We ran MS-PBEl on monoclinic Mo3TaW2 (P2/m) (remark: doubtful: it includes the strain energy of another functional's geometry) and found that its formation energy is -0.07 eV/atom. We ran LAK on tetragonal MoRh2W (I4/mmm) and found that its volume per atom is 15.2 Å³/atom. We ran r2SCAN on tetragonal B2NP (I-42d) (under biaxial strain of -2.4% in the (001) plane) and found that its ΔE vs. the undeformed cell is 18.82 meV/atom and its ⟨σ∥⟩ (tension positive) is -14.84 GPa. When tetragonal CrIrTa2 (P4/mmm) (under biaxial strain of -2.4% in the (001) plane) is calculated with r2SCAN, the lattice parameter a is 3.061 Å, the c-axis lattice parameter is 6.437 Å, the density is 16.69 g/cm^3, the average nearest-neighbor distance ⟨dNN⟩ is 2.661 Å, the minimum distance from Ta to its nearest neighbors is 2.623 Å and the longest Ta bond length in the first coordination shell is 3.474 Å. We ran PBEsol on monoclinic Al3GaS4Te2 (Cm) and found that its formation energy is -0.79 eV/atom. When orthorhombic As2NbO10Ta (Amm2) is calculated with HISS, the theoretical Eg is 5.88 eV. When rhombohedral Cu3IrMg2 (R-3m) is calculated with PBEsol, the bulk modulus K is 132 GPa. We ran MACE-MPA-0 (machine-learned potential) on Pd3Se2 (R32) (at 10 GPa) and found that its volume per atom is 17.3 Å³/atom. We ran SevenNet-0 (machine-learned potential) on Ti4NiAg (Cmmm) and found that its bulk modulus K is 122 GPa. When SnZnS2 (P63mc) is calculated with r2SCAN, the average electron effective mass is 0.36 m₀. We ran PBEsol on Sr2GaPO6 (Fm-3m) and found that its average electron effective mass is 0.24 m₀. When rhombohedral MoO12Tl6 (R-3) is calculated with r2SCAN, the lowest optical phonon frequency at Γ (imaginary shown as negative) is -82.51 1/cm. When cubic O4SrZn3 (Pm-3m) is calculated with HSE06, the density is 6.088 g/cm^3, the average nearest-neighbor distance ⟨dNN⟩ is 2.280 Å, the lattice parameter a is 4.561 Å and the mean distance between the zinc site and the 6 closest atoms is 2.280 Å. When orthorhombic CoMo4Ru3W2 (Amm2) is calculated with SevenNet-l3i5 (machine-learned potential), the bulk modulus K is 283 GPa. When tetragonal BrILi4O (I4mm) is calculated with PBEsol, the C13 is 17.40 GPa, the C33 is 31.90 GPa, the C44 is 17.63 GPa, the ν (Hill average) is 0.224, the longitudinal wave speed cL in a polycrystal is 3.897 km s⁻¹ and the aggregate shear-wave velocity VS is 2.324 km s⁻¹. When monoclinic Ga2SSb (C2/m) is calculated with HISS, the density of states N(E) averaged over approximately EF ± 0.4 eV is 0.292 states/eV per atom. We ran mBEEF on cubic CoIr7 (Fm-3m) and found that its theoretical Eg is 0.00 eV. We ran r2SCAN on trigonal InN3ScY (P3m1) (under biaxial strain of -3% in the (0001) plane) and found that its volume per atom is 12.3 Å³/atom. When tetragonal CuPd2Sn (I4/mmm) (under biaxial strain of -1.5% in the (010) plane) is calculated with HSE06, the volume per atom is 15.3 Å³/atom. We ran SevenNet-l3i5+D3(BJ) (machine-learned potential) on tetragonal LiNa3Te2 (P-4m2) and found that its lowest optical phonon frequency at Γ (imaginary shown as negative) is 53.88 1/cm. When BaSr2CaTe4 (P2/m) (+1% biaxial strain in the (100) plane, other dimensions held) is calculated with PBEsol (remark: without LO-TO splitting), the highest phonon wavenumber at q = 0 (without LO–TO splitting) is 163 1/cm. We ran PET-OMAD-S (machine-learned potential) on Na3ScO3 (Pm-3m) and found that its lowest optical phonon frequency at Γ (imaginary shown as negative) is -128.8 1/cm. We ran MACE-MPA-0 (machine-learned potential) on tetragonal Ag2AlCa3 (P4/mmm) and found that its G_Hill is 20.57 GPa, its Hill-averaged Young's modulus is 51.35 GPa, its C11 is 54.11 GPa, its C12 is 21.85 GPa, its C13 is 25.96 GPa and its C33 is 50.53 GPa. When tetragonal CrCu5 (P4/mmm) is calculated with MS-B86bl (remark: not the ground state; doubtful: it includes the strain energy of another functional's geometry), the formation energy is 0.15 eV/atom. When trigonal Al2Ga3Sb6Tl (P3m1) is calculated with HISS, the theoretical direct gap Eg,dir is 0.476 eV and the hole effective mass mh* harmonically averaged over directions is 0.143 m₀. We ran LDA on hexagonal B6TaTi2 (P6/mmm) and found that its formation energy is -1.03 eV/atom. We ran HSE06 on monoclinic FeNaS2 (C2/m) (remark: not the ground state; doubtful: it relaxed to a cell whose proportions differ from the given one's by over 8%) and found that its volume per atom is 18.4 Å³/atom. Experiment gives FeNaS2 (I222) a volume of 22.84 Å³/atom (diffraction). We ran HSE06 on tetragonal CdMgPbSe4Zn (I-4) (uniaxial ε_[110] = +2%, ε⊥ = 0) and found that its theoretical Eg is 1.93 eV. We ran rev-vdW-DF2 on hexagonal HgSnSr (P63mc) and found that its volume per atom is 30.0 Å³/atom. We ran PBEsol on tetragonal Ba2ClGaO3 (P4/nmm) and found that its average electron effective mass is 0.36 m₀. When tetragonal AlIn2Mg (I-4m2) (under biaxial strain of -3% in the (001) plane) is calculated with PBEsol (remark: without LO-TO splitting), the highest phonon wavenumber at q = 0 (without LO–TO splitting) is 213 1/cm. We ran PET-MAD-S 1.6 (machine-learned potential) on tetragonal CaPbTe2 (P4/mmm) and found that its formation energy is -1.21 eV/atom.